DFT results

Na3Y3Se5S (Cm); TPSS (remark: doubtful: it includes the strain energy of another functional's geometry); heat of formation: -1.85 eV atom⁻¹
ordered MoTe0.25S0.75Se, two-dimensional structure; DFT (LDA) (remark: doubtful); electron affinity: 4.05 eV
LaMnSi2 (Cmcm), neutral silicon vacancy defect (Vac_Si) (3-fold site), 32-atom cell, μ_i = μ_i(pure element); DFT-PBEsol; formation energy E_f: 1.34 eV
Ti2HfCN2(010) (Immm), t_film = 8.9 Å; DFT-PBEsol; work function φ: 3.10 eV
Nb2S5(010) (Pmmn), t_film = 15.1 Å; PET-OMAD-S (machine-learned potential); surface energy per unit area: 0.55 J/m2
ordered BiSbS1.5Se1.5 (Cm); DFT (LDA); cell volume per atom: 24.8 A^3/atom
CaHCl (P63/mmc), Te substituting for Cl, 1 in 8; DFT-PBEsol; total magnetization of the cell: 0.926 Bohr magnetons; maximum local spin moment: 0.339 Bohr magnetons
Al4P3As (R3m), (11-20) surface, 9.8 Å film; DFT-PBE; calculated minimum direct band gap: 1.181 eV
titanium disulfide (P-3m1); PBE+D3(BJ); heat of formation: -1.43 eV atom⁻¹ [measured: formation enthalpy = -97.3 kcal/mol (α, 298 K)]
TiSeTe (R3m), sheet, 5 layers; DFT (LDA); electronic density of states near the Fermi level (within about 0.2 eV): 0.570 states/eV per atom
Fe2Co5 (C2/m); EAM (force field) (remark: without LO-TO splitting); ω_max(Γ): 292 1/cm
CuS2 (Pa-3); DFT-r2SCAN; cell volume per atom: 16.1 A^3/atom [measured: volume = 16.17 Å³/atom (diffraction)]
rutile molybdenum dioxide(001), t_film = 4.0 Å; DFT-PBEsol; surface energy per unit area: 1.77 J/m2
aluminum chloride (C2/m), two-dimensional structure, layer count 3; PBE0@PBE; calculated minimum direct band gap: 7.546 eV
Cs2PdI6 (I4/mmm); PET-MAD-S 1.6 (machine-learned potential); cell volume per atom: 42.0 A^3/atom
HfZrN2 (P-6m2), neutral H interstitial, 36-atom cell; DFT-PBEsol; maximum host-atom displacement: 0.040 angstrom
KMgBi, (100) film, about 7 Å thick (on the ordered crystal's own axes); DFT-r2SCAN; calculated minimum direct band gap: 0.723 eV
rutile germanium dioxide(110), t_film = 15.7 Å; PBE+D3(BJ) (remark: doubtful: it includes the strain energy of another functional's geometry); surface energy per unit area: 1.24 J/m2
RuRh(11-20) (P-6m2), t_film = 4.0 Å; PET-MAD-S 1.6 (machine-learned potential); surface energy per unit area: 2.91 J/m2
zinc-blende GaAs (F-43m), (110) surface, 6.1 Å film; HSE06@PBE; VBM depth below vacuum: 5.37 eV [measured: ionisation energy = 5.5 eV (zinc blende, single crystal, (110) face, cleaved in UHV)]
Li4AlTaO6 (Amm2), (010) surface, 15.5 Å film; SevenNet-0 (machine-learned potential); surface energy per unit area: 0.47 J/m2
In2CTe(11-20) (R3m), t_film = 4.0 Å; DFT-PBE; VBM depth below vacuum: 5.01 eV
AgTaS3 (Cmcm); DFT-PBE; electronic density of states near the Fermi level (within about 0.4 eV): 0.058 states/eV per atom
SnSiO4 (P21), Ta substituting for Sn, 1 in 4; vdW-DF-cx; total magnetization of the cell: 1 Bohr magnetons; maximum local spin moment: 0.392 Bohr magnetons
ordered Mg0.25Zn0.75O (P3m1), neutral native magnesium interstitial (Mg_i), calculated in a cell of 32 atoms; HSE06@PBE (remark: doubtful: the cell, or its vacuum, may be too small for this result); calculated largest energy gap near the Fermi level: 2.036 eV; calculated gap between the highest occupied and lowest unoccupied levels: 2.036 eV [measured: Mg0.25Zn0.75O (alloy, P63mc): band gap = 3.83 eV (film, optical absorption)]
TaW3CN3 (P3m1); PET-OMat-S (machine-learned potential); bulk elastic modulus: 354 GPa
bcc chromium; DFT-PBEsol (remark: doubtful); cell volume per atom: 11.1 A^3/atom [measured: volume = 11.99 Å³/atom (diffraction)]
AsSbSe2Te (R3m), two-dimensional structure, layer count 3; HSE06@PBE (remark: doubtful); calculated band gap E_g: 0.60 eV
Si4GeC3 (P-43m), Ga substituting for Si, 25% Ga; DFT-PBEsol; electronic density of states near the Fermi level (within about 0.4 eV): 0.236 states/eV per atom
ordered Hf0.5Zr0.5 (P-6m2), tantalum incorporated on the hafnium sublattice (Ta_Hf), 5.56% Ta doping; DFT-PBE; electronic density of states near the Fermi level (within about 0.4 eV): 1.040 states/eV per atom
ZnSiCS (R3m); HSE06@PBE; calculated band gap E_g: 1.88 eV
CaFCl(11-20) (P6_3/mmc), t_film = 3.9 Å; PBE+D3(BJ); calculated band gap E_g: 5.33 eV